Computed values

formula, space group, case, method, remark, result, measured
B₂Ir₅Mg₂Ni (1 1 0), "P4/mbm, no. 127", -, RPBE, -, adsorption energy of O by RPBE -0.13 eV; adsorption energy of OH by RPBE -1.38 eV; adsorption energy of O less that of OH by RPBE 1.25 eV, -
Ga₁₅Ge₄PtSb₈Te₄, "Cm, no. 8", -, r2SCAN+rVV10, -, bulk modulus 56 GPa, -
BeCdTe₂, "I4̄2d, no. 122", -, r2SCAN+rVV10, -, density 5.61 g/cm³; energy above competing phases 17 meV/atom; cohesive energy 3.01 eV/atom, -
FeBe12, I4/mmm, -, r²SCAN, -, elongation of the equilibrium shape 1.02; flatness of the equilibrium shape 1; share of the equilibrium shape on its main form of face 22 %; mean surface energy of the equilibrium shape 2.106 J/m²; formation energy of a 5 nm particle 0.125 eV per atom; sphericity of the equilibrium shape 0.96, -
bixbyite In2O3, Ia-3, -, HSE06, -, volume 13.0 Å³/atom, volume 12.94 Å³/atom (diffraction)
Co₂MnY₂, "Cmce, no. 64", -, r²SCAN, -, volume 19.0 Å³/atom, -
B₂Nb₂Os (2 1 2), "P4/mnc, no. 128", -, PBEsol, -, work function 4.43 eV, -
CPbTi₂ MAX phase (0001), -, -, r²SCAN, -, work function 4.66 eV, -
O3-CrNaO₂, -, -, r2SCAN+rVV10, -, magnetic moment 0.00 μB/atom, -
Co8N, Fm-3m, -, r²SCAN, -, elongation of the equilibrium shape 1; flatness of the equilibrium shape 1; mean surface energy of the equilibrium shape 2.099 J/m²; formation energy of a 5 nm particle 0.252 eV per atom; sphericity of the equilibrium shape 0.96, -
Ag2CdSiSeS3, P1, (010) surface, r²SCAN, -, surface energy 0.37 J/m2, -
N₅ScZr₄, "I4/m, no. 87", neutral v_N defect, r²SCAN, -, change of the net moment by a vacancy 0.00 μB, -
HSTh, "I4/mmm, no. 139", -, r2SCAN+rVV10, the magnetic order is undecided, magnetic moment 0.16 μB/atom, -
InAsTe3, R3m, (11-20) surface, r2SCAN+rVV10, -, surface energy 0.40 J/m2, -
Pd13S2, P-1, -, r2SCAN+rVV10, -, shear modulus 24 GPa; Young's modulus 68 GPa, -
Ba15MnSn8Te24, P1, -, HSEsol, the magnetic order is undecided, magnetic moment 0.10 μB/atom, -